Calculated properties

- Zr$_{4}$N$_{4}$SeBr$_{2}$ (R$\bar{3}$m): r²SCAN+D4 formation energy -1.94 eV/atom
- MnCd$_{2}$In$_{4}$Sn$_{2}$ (C2/m): r²SCAN formation energy 0.06 eV/atom
- Ti2NbHgB4 (P-6m2): PBEsol formation energy -0.80 eV/atom
- La$_{4}$O$_{4}$(O$_{2}$)$_{3}$ (C2/m): r²SCAN+rVV10 formation energy -2.69 eV/atom
- Li$_{2}$Ge$_{2}$Te$_{3}$ (Cm): r²SCANh formation energy -0.47 eV/atom
- Li$_{6}$Pd$_{5}$As (P$\bar{6}$2m): r²SCAN formation energy -0.45 eV/atom
- Pb$_{4}$Sn$_{2}$TaSbO$_{13}$ (P2$_{1}$): r²SCAN formation energy -1.87 eV/atom
- MoTe$_{2}$ (P$\bar{3}$m1): vdW-DF3-opt2 formation energy -0.20 eV/atom; vs lab value: MoTe2 (P21/m): formation enthalpy = -84 kJ/mol (powder, 298.15 K, quoted from O'Hare and Hope)
- CsKTiMoN4 (Pca21): r²SCAN formation energy -0.92 eV/atom
- NaLaSn$_{2}$(P$_{2}$S$_{6}$)$_{2}$ (P1), spin-restricted: r²SCAN formation energy -0.77 eV/atom
- Li$_{2}$PdC$_{2}$ (P$\bar{3}$m1): HSE06 formation energy -0.13 eV/atom
- Li$_{2}$ZnIn$_{4}$Se$_{4}$S$_{2}$ (P$\bar{3}$m1): r²SCAN+rVV10 formation energy -0.87 eV/atom